Calculated properties

At the r²SCAN+D4 level, Ge2TeI2 (space group P-3m1) shows a total magnetic moment per atom of 0.00 μ_B/atom.

According to r²SCAN, PdTl2 (space group Fm-3m, No. 225) has a cell volume per atom of 24.5 Å^3/atom. Experimentally, PdTl2 (I4/mcm) has a volume of 21.58 Å³/atom (diffraction).

At the r²SCAN level, K2BeSiS4 (space group C2, No. 5) shows a ρ_calc of 2.07 g cm⁻³, a formation energy with respect to competing phases of 11 meV/atom and a cohesive energy of 4.02 eV per atom.

At the r²SCAN level, Chevrel-phase NaMo6Se8 shows a root-mean-square Fermi speed ⟨v_F²⟩^(1/2) of 1.55 10⁵ m/s and a plasma energy ratio max(ħω_p)/min(ħω_p) of 1.35.